First-principles data

DFT-r2SCAN run on rhombohedral Ac6PuO12 [R-3] finished: bulk modulus = 115 GPa
r2SCAN+rVV10 run on monoclinic KSmGeSe4 [P21] finished: volume = 29 Å³/atom; vs expt.: volume = 28.80 Å³/atom (298 K, diffraction)
r2SCAN+rVV10 run on Li5AlSi2O8 [Pc] finished: formation energy = -2.8 eV/atom
DFT-r2SCAN run on monoclinic Rh5GeSi2 [P2/m] finished: volume = 14 Å³/atom
DFT-PBEsol run on orthorhombic CaZrO3 [Pnma] finished: hole self-trapping energy by the polaron equations = 0.65 eV, depth of the self-trapped hole's level by the polaron equations = 1.96 eV, root-mean-square radius of the self-trapped hole = 1.8 Å, largest move of an atom round the self-trapped hole = 0.18 Å, electron self-trapping energy by the polaron equations = 0.00 eV, depth of the self-trapped electron's level by the polaron equations = 0.00 eV
DFT-r2SCAN run on Hf2TlC MAX phase, no spin finished: density = 13.41 g/cm³, cohesive energy = 6.33 eV/atom, states at Fermi level = 0.233 per eV per atom; vs expt.: Hf2TlC (M2AX (211 MAX phase), P63/mmc): density = 13.65 g/cm³ (theoretical density from lattice parameters)
G₀W₀@r2SCAN run on monoclinic KBiO2 [C2/c] finished: calculated band gap by G0W0 = 3.30 eV
the study of adsorption in HSE06 (starting from r2SCAN's structures) run on cubic ScAg2Cd [Fm-3m], (110) face finished: adsorption energy of CO by HSE06 = -1.50 eV
DFT-r2SCAN run on A15 Mo3Ir, (321) face finished: work function = 4.3 eV
r2SCAN+D4 run on triclinic Pt3ZrC32S16F48 [P-1] finished: volume = 14 Å³/atom
r2SCAN+U run on monoclinic Ti2Si2O7 [C2/m], (110) face finished: adsorption energy of H2O on a metal or metalloid ion = -1.06 eV, adsorption energy of CO on a metal or metalloid ion = -0.62 eV, adsorption energy of CO on a metal or metalloid ion less that of H2O = 0.44 eV
DFT-r2SCAN run on cubic Mo3Fe3C [Fd-3m] finished: formation energy = 0.0 eV/atom
r2SCAN+U, at the ground state's structure run on monoclinic Li3LuCl6 [C2] finished: estimated depth of Ce³⁺'s 5d level below the conduction band = 1.63 eV
DFT-HSE06 run on triclinic Zr7GeO16 [P1] finished: calculated band gap with spin-orbit coupling = 5.31 eV
r2SCAN+U run on triclinic CuMg3V16O36 [P1] finished: density = 3.91 g/cm³, energy above competing phases = 69 meV/atom
DFT-r2SCAN run on orthorhombic ScFeAl [Amm2], (100) face (remark: on the Sc side of (100), next to Al and Sc) finished: energy of CH4's fragments side by side in r2SCAN = -0.17 eV